Computed values

high quartz (SiO2)
functional: LDA
V/N: 13.5 A^3/atom
observed: volume 13.23 Å³/atom (diffraction)